Within SCAN+rVV10, Co8 Nb3 Zn1 [P3m1, trigonal] is found to have a magnetic moment per atom of 0.80 μB/atom.

Within DFT (r2SCAN), Bi2 O6 Sn1 Sr1 [R3, rhombohedral] (under biaxial strain of -2.4% in the (10-10) plane) (remark: doubtful) is found to have a directional harmonic mean hole mass ⟨1/m_h*⟩⁻¹ of 4.937 m₀.

Within revTPSS, Al1 O8 Sc3 Zn2 [R-3m, rhombohedral] is found to have a m_e* of 0.35 m₀.

Within DD-r2SCANH, Cd1 Cl6 Ge1 [R-3, rhombohedral] (fixed CdSnCl6 cell) is found to have a theoretical E_g (direct) of 3.641 eV.

Zn2Al2Te5 [P-3m1] was studied in optB88-vdW (remark: doubtful: it includes the strain energy of another functional's geometry), where its ΔH_f equals -0.32 eV/atom.

Cs2 Hf1 K2 Se4 [C222, orthorhombic] was studied in PET-OMat-S (machine-learned potential), where its volume equals 51.3 Å³/atom.

Al1 In6 N7 [I4/mmm, tetragonal] was studied in PET-OMat-S (machine-learned potential) (remark: without LO-TO splitting), where its highest Γ-point phonon frequency equals 700 cm⁻¹.

Li [Fm-3m] was studied in WC, where its volume equals 20.6 Å³/atom. In the lab, it shows a volume of 21.35 Å³/atom (diffraction).

C4MnNTe5 [C2/c] was studied in HSE06+D3(BJ), where its DOS within ~0.4 eV of E_F equals 0.251 states/eV per atom and its spin polarization near E_F equals -22.45 %.

Br1 Fe1 O2 [C2/m, monoclinic] was studied in optPBE-vdW, where its magnetic moment per atom equals 0.00 μB/atom.

Within GW (G0W0 from HSE06), Na1 Nb1 O6 W1 [P-42_1m, tetragonal] is found to have a theoretical E_g (direct) of 4.349 eV.

Pb3 S4 Te2 Zn3 [P3m1, trigonal] was studied in AM05, where its volume equals 28.0 Å³/atom.

Within DFT-PBEsol, Bi2 Sb1 Ti1 [Cmc2_1, orthorhombic] (fixed HfBi2Sb cell) is found to have an elastic Debye temperature θ_D of 199.4 K.

Within SevenNet-l3i5 (machine-learned potential), Ba6 Ge1 O2 Si1 [P4/mmm, tetragonal] is found to have a ΔH_f of -1.24 eV/atom.

Pd1 Ta4 [I4/m, tetragonal] (external pressure of 5 GPa) was studied in DFT (r2SCAN), where its volume equals 17.0 Å³/atom.

Within DFT (r2SCAN), orthorhombic MnAl6 (uniaxially strained by -1.6% along [010]) is found to have a volume of 14.8 Å³/atom.

Within DFT (r2SCAN), SrPdAl [P-62m] is found to have a DOS within ~0.2 eV of E_F of 0.524 states/eV per atom, a G_Hill of 18.99 GPa, a VRH Young's modulus of 51.69 GPa, an elastic stiffness c11 of 71.53 GPa, an elastic stiffness c12 of 54.91 GPa and an elastic stiffness c13 of 49.63 GPa.

Within AM05, tetragonal SrSnO3 (uniaxially strained by -3.6% along [110]) is found to have a m_e* of 0.30 m₀.

Within PET-OMAD-S+D3(BJ) (machine-learned potential), Al4 As1 Ga1 Sb4 [Imm2, orthorhombic] (external pressure of 1 GPa) is found to have a volume of 26.4 Å³/atom.

Within TASK, Br2 Pd1 S6 [P-1, triclinic] (uniaxially strained by +1% along [001]) is found to have a theoretical band gap E_g of 1.38 eV.

Ca1 Rh2 S6 [P-31m, trigonal] was studied in DFT (r2SCAN), where its volumetric mass density equals 4.199 g cm⁻³, its average nearest-neighbor distance equals 2.414 Å, its cell length a equals 6.446 Å, its lattice parameter c equals 4.817 Å and its average Ca-site bond length (6 nearest neighbors) equals 2.763 Å.

NaSbTe2 [P1] (P1 order with 58% unlike pairs) was studied in DFT-PBEsol, where its ΔH_f equals -0.41 eV/atom.

Within MACE-MPA-0 (machine-learned potential), Mn5 Ni1 [P6_3/mmc, hexagonal] is found to have a lowest ω_opt(Γ) (< 0 if imaginary) of 66.91 cm⁻¹.

Cr2 I2 O1 Te1 [Pmmn, orthorhombic] (external pressure of 1 GPa) was studied in rVV10 (remark: doubtful), where its maximum spin magnetic moment on a single atom equals 1.994 μB.

Cl6 Cs2 K1 Rh1 [Fm-3m, cubic] was studied in DFT-PBEsol, where its lowest ω_opt(Γ) (< 0 if imaginary) equals 20.76 cm⁻¹, its absorption edge at α = 10 μm⁻¹ equals 3.388 eV, its spectral reflectance at 589 nm equals 12.05 %, its optical constant n at 589 nm equals 2.063, its k (589 nm) equals 0.027 and its optical constant n at 193 nm equals 1.915.

Within hybrid DFT (HSE06), ScRhSnAl4 [P4/mmm] is found to have a volume of 17.8 Å³/atom.

Within DFT (r2SCAN), As2 O2 S3 Sr2 [C2/m, monoclinic] is found to have an average distance from the As site to the atoms in its nearest-neighbour shell of 1.750 Å.

Within DFT (r2SCAN), Ba3 O9 Ti2 Zr1 [Amm2, orthorhombic] (external pressure of 12 GPa) is found to have a theoretical band gap E_g of 2.64 eV.

MnRu4Pb3 [I4/mmm] (+1.6% biaxial strain in the (001) plane, other dimensions held) was studied in PBEsol+DMFT, where its largest paramagnetic-state d-shell local moment at long times equals 3.926 μB and its maximum equal-time d-shell moment equals 4.038 μB.

Al3 N7 Y4 [R3m, rhombohedral] was studied in hybrid DFT (HSE06), where its volume equals 11.8 Å³/atom.

Ag2 O4 U1 [Cmmm, orthorhombic] was studied in LDA+U (remark: doubtful), where its average ε_∞ equals 5.740 and its direction-averaged n(0) equals 2.396.

Ag2 Co2 Cu1 Ni1 [C2/m, monoclinic] was studied in PET-OMat-S (machine-learned potential), where its G_Hill equals 46.09 GPa, its VRH Young's modulus equals 124.0 GPa, its ν_H equals 0.345, its polycrystalline longitudinal sound velocity equals 4.541 km/s, its polycrystalline shear wave velocity equals 2.209 km/s and its elastic Debye temperature θ_D equals 311.4 K.